Simulation summary

| Compound | Symmetry | Case | Theory | Remark | Result | measured |
|---|---|---|---|---|---|---|
| thallium monochloride (TlCl) | Fm$\bar{3}$m | S$_\text{Cl}$ defect, 1 in 16 | PBE | - | computed widest gap in the density of states around E$_{F}$ 2.110 eV; computed E$_{gap}$ (HOMO-LUMO) 0.000 eV | undoped TlCl (Pm-3m): band gap = 3.2 eV (single crystal, luminescence excitation spectra) |
| Cd$_{3}$Zn$_{3}$S$_{4}$Se$_{2}$ | P3m1 | V$_\text{Se}$[0] defect (next to 3 Cd and 1 Zn), 36-atom cell | PBE | - | computed widest gap in the density of states around E$_{F}$ 1.146 eV; computed E$_{gap}$ (HOMO-LUMO) 1.146 eV | - |
| ordered AlAs$_{0.5}$Sb$_{0.5}$ | P$\bar{4}$m2 | P$_\text{Sb}$ defect, 1 in 8 | PBE0@PBE | - | computed widest gap in the density of states around E$_{F}$ 1.920 eV; computed E$_{gap}$ (HOMO-LUMO) 1.920 eV | - |
| ordered AlP$_{0.25}$As$_{0.75}$ | Amm2 | P$_\text{i}$[0] defect, 64-atom cell | r2SCAN | - | computed widest gap in the density of states around E$_{F}$ 0.909 eV; computed E$_{gap}$ (HOMO-LUMO) 0.305 eV | - |
| Al$_{3}$AsP$_{2}$ | P3m1 | - | HSEsol | - | computed widest gap in the density of states around E$_{F}$ 2.005 eV; computed E$_{gap}$ (HOMO-LUMO) 2.005 eV | - |
| 2H-aluminum monophosphide | - | Sb$_\text{P}$ defect, 1 in 18 | PBE | - | computed widest gap in the density of states around E$_{F}$ 1.786 eV; computed E$_{gap}$ (HOMO-LUMO) 1.786 eV | undoped AlP (F-43m): band gap = 2.45 eV (300 K) |
| ZnSiH$_{6}$ | Imma | - | B3LYP | - | computed widest gap in the density of states around E$_{F}$ 2.920 eV; computed E$_{gap}$ (HOMO-LUMO) 2.920 eV | - |
| GeSi2N4 | Pm | neutral N vacancy (site 5 of 8), 28-atom cell | PBE0 | - | computed widest gap in the density of states around E$_{F}$ 1.823 eV; computed E$_{gap}$ (HOMO-LUMO) 0.000 eV | - |
| Ba$_{4}$Ta$_{2}$O$_{9}$ | P6$_{3}$/m | V$_\text{Ba}$[0] defect (site 3 of 3), 30-atom cell | PBEsol | - | computed widest gap in the density of states around E$_{F}$ 4.228 eV; computed E$_{gap}$ (HOMO-LUMO) 0.041 eV | - |
| LiCu$_{3}$Al$_{4}$O$_{8}$ | C2 | - | r2SCAN | - | computed widest gap in the density of states around E$_{F}$ 1.549 eV; computed E$_{gap}$ (HOMO-LUMO) 1.549 eV | - |
| wurtzite Si$_{0.5}$Ge$_{0.5}$ | P6$_{3}$mc | As$_\text{Ge}$ defect, 12.5% As | r2SCAN | - | computed widest gap in the density of states around E$_{F}$ 0.232 eV; computed E$_{gap}$ (HOMO-LUMO) 0.000 eV | Si0.5Ge0.5 (alloy, amorphous): optical gap = 1.43 eV (film, hydrogenated a-Si,Ge:H, about 50 at.% Ge, magnetron sputtered, Tauc plot) |
| wurtzite-stannite copper cadmium germanium sulfide | Pmn2$_{1}$ | Cl$_\text{S}$ defect (site 2 of 3), 1 in 16 | PW91 | - | computed widest gap in the density of states around E$_{F}$ 0.386 eV; computed E$_{gap}$ (HOMO-LUMO) 0.000 eV | undoped Cu2CdGeS4 (orthorhombic, Pmn21): band gap = 2.05 eV |
| ordered Ge$_{0.5}$Si$_{2.5}$N$_{4}$ | I$\bar{4}$ | Ge$_\text{Si}$[0] defect (site 1 of 2), 56-atom cell | HSE06@PBE | - | computed widest gap in the density of states around E$_{F}$ 5.182 eV; computed E$_{gap}$ (HOMO-LUMO) 5.182 eV | - |
| HfThSi$_{2}$O$_{8}$ | I$\bar{4}$m2 | V$_\text{Si}$[0] defect (site 1 of 2), 36-atom cell | HSE06 | - | computed widest gap in the density of states around E$_{F}$ 4.751 eV; computed E$_{gap}$ (HOMO-LUMO) 4.751 eV | - |
| SnSi$_{5}$C$_{6}$ | P3m1 | - | HSE06@PBE | - | computed widest gap in the density of states around E$_{F}$ 1.566 eV; computed E$_{gap}$ (HOMO-LUMO) 1.566 eV | - |
| spinel Sn3N4 | Fd-3m | - | HSEsol | - | computed widest gap in the density of states around E$_{F}$ 1.601 eV; computed E$_{gap}$ (HOMO-LUMO) 1.601 eV | band gap = 1.6 eV (γ, spinel, direct, approximate) |
| Y$_{3}$In$_{2}$N$_{5}$ | R$\bar{3}$m | - | LDA | - | computed widest gap in the density of states around E$_{F}$ 1.376 eV; computed E$_{gap}$ (HOMO-LUMO) 1.376 eV | - |
| GeSiO4 | I-4 | under +2.25% of biaxial strain in the (001) plane | HSE06 | - | computed widest gap in the density of states around E$_{F}$ 6.477 eV; computed E$_{gap}$ (HOMO-LUMO) 6.477 eV | - |
| tungsten(IV) sulfide (WS$_{2}$) | - | V$_\text{W}$[0] defect in a sheet, under +1.2% of biaxial strain in its plane, 36-atom cell | HSEsol | doubtful | computed widest gap in the density of states around E$_{F}$ 0.748 eV | - |
| Ba$_{3}$SrH$_{6}$N$_{2}$Se$_{12}$ | P$\bar{6}$ | - | r2SCAN | - | computed widest gap in the density of states around E$_{F}$ 0.930 eV; computed E$_{gap}$ (HOMO-LUMO) 0.317 eV | - |
| Ga$_{3}$AlPAs$_{3}$ | Amm2 | Cd$_\text{Ga}$ defect (next to 3 As and 1 P), 8.33% Cd | PBE | - | computed widest gap in the density of states around E$_{F}$ 0.461 eV; computed E$_{gap}$ (HOMO-LUMO) 0.000 eV | - |
| cubic strontium tin oxide | Pm$\bar{3}$m | - | RPBE+D3 | - | computed widest gap in the density of states around E$_{F}$ 1.082 eV; computed E$_{gap}$ (HOMO-LUMO) 1.082 eV | SrSnO3 (perovskite, Pnma): optical gap = 4.06 eV |
| Cd3Zn3S5Te | P3m1 | - | HSE03 | - | computed widest gap in the density of states around E$_{F}$ 0.950 eV; computed E$_{gap}$ (HOMO-LUMO) 0.950 eV | - |
| ordered Sc$_{0.5}$Al$_{0.5}$N | P$\bar{3}$m1 | Cd$_\text{Al}$ defect (site 1 of 2), 1 in 12 | rev-vdW-DF2 | - | computed widest gap in the density of states around E$_{F}$ 0.341 eV; computed E$_{gap}$ (HOMO-LUMO) 0.000 eV | - |